First-principles data

DFT (r2SCAN) predicts that InGaP2 (R-3m) has a calculated direct band gap of 0.197 eV. In experiments on Ga0.5In0.5P (alloy, F-43m), the band gap is 1.9 eV (298 K, direct, disordered, lattice-matched to GaAs, spectroscopic ellipsometry). hybrid DFT (HSE06) predicts that the cubic BiHgBaRb (110) surface (F-43m) (5.9 Å thick film) has a calculated direct band gap of 1.311 eV. HLE17 gives the trigonal AlSrSiH (11-20) surface (P3m1) (8.4 Å thick film) a calculated direct band gap of 1.176 eV. PBEsol+D3(BJ) gives a two-dimensional structure of orthorhombic GaSBr (Pmn21) (2 monolayers) a calculated direct band gap of 2.197 eV. DFT (r2SCAN) gives orthorhombic scandium tantalate (ScTaO4) (Pmn21) a calculated direct band gap of 4.756 eV. hybrid DFT (HSE06) gives the trigonal Mg2CaP2O8 (10-11) surface (P-3) (11.5 Å thick film) a calculated direct band gap of 6.128 eV. hybrid DFT (HSE06) predicts that the (101) facet of tetragonal lithium oxide (Li2O) (P42/mnm) (10.0 Å thick film) has a calculated direct band gap of 4.125 eV. hybrid DFT (HSE06) predicts that the trigonal WAl2O6 (11-20) surface (P-31m) (4.8 Å thick film) has a calculated direct band gap of 4.762 eV. hybrid DFT (HSE06) gives a sheet of GeS (P63mc) (2 layers) a calculated direct band gap of 2.408 eV. Experimentally, bulk GeS (Pnma) has a smallest direct gap of 1.6 eV (single crystal, room-temperature absorption). hybrid DFT (HSE06) predicts that NaScS2 (R-3m) has a calculated direct band gap of 3.685 eV. hybrid DFT (HSE06) predicts that the rhombohedral ZrCaP2 (11-20) surface (R3m) (3.8 Å thick film) has a calculated direct band gap of 1.312 eV. r2SCAN+D3(BJ) gives a two-dimensional structure of monoclinic TiHfSSe3 (Pm) (1 layer thick) a calculated direct band gap of 0.291 eV. DFT (r2SCAN) gives a (100) film of InGaN2 (about 8 Å thick ({11-20} on the underlying hexagonal axes), with Al for the outermost In) a calculated direct band gap of 1.352 eV. DFT (LDA) predicts that the monoclinic SnPb3S4 (010) surface (P21/m) (6.2 Å thick film) has a calculated direct band gap of 0.931 eV. hybrid DFT (HSE06) gives the monoclinic HgAg2GeS3Te (010) surface (Cm) (4.0 Å thick film) a calculated direct band gap of 2.637 eV. hybrid DFT (HSE06) gives the (010) surface of ZnInNO (Pmc21) (5.8 Å film) (remark: doubtful: the cells may differ in a second way, such as a distortion that only some of them made, so their differences needn't come from the stated change) a calculated direct band gap of 1.945 eV.